Computed values

At the MACE-MPA-0 (machine-learned potential) level, AgMn2GaTe4 (space group I-42m) (remark: not the ground state; without LO-TO splitting) shows a highest optical phonon frequency at Γ of 179 cm-1.

According to PET-MAD-S 1.6 (machine-learned potential), Ag₅MgSr (space group I4̄m2, No. 119) (remark: without LO-TO splitting) has a highest optical phonon frequency at Γ of 258 cm-1.

According to PBEsol, Cs₂Cd₂AsBi (space group P4mm, No. 99) (remark: without LO-TO splitting) has a highest optical phonon frequency at Γ of 149 cm-1.

According to SevenNet-0 (machine-learned potential), Ca4Cu3Zn (space group Pmm2) (remark: without LO-TO splitting) has a highest optical phonon frequency at Γ of 170 cm-1.

At the SevenNet-0 (machine-learned potential) level, K2In2O2TeS (space group Pmm2) (remark: without LO-TO splitting) shows a highest optical phonon frequency at Γ of 366 cm-1.

At the r²SCAN level, InN (biaxial ε_∥ = +1.5%, (0001) plane) (remark: without LO-TO splitting) shows a highest optical phonon frequency at Γ of 559 cm-1. When InN (F-43m) is measured, the highest zone-centre phonon is 457 cm⁻¹ (film, Raman scattering).

According to SevenNet-l3i5 (machine-learned potential), AlW₃N₄ (space group Fmm2, No. 42) (remark: without LO-TO splitting) has a highest optical phonon frequency at Γ of 529 cm-1.

According to PET-OMat-S (machine-learned potential), GdNb2Al4 (space group I4/mmm) (remark: without LO-TO splitting) has a highest optical phonon frequency at Γ of 349 cm-1.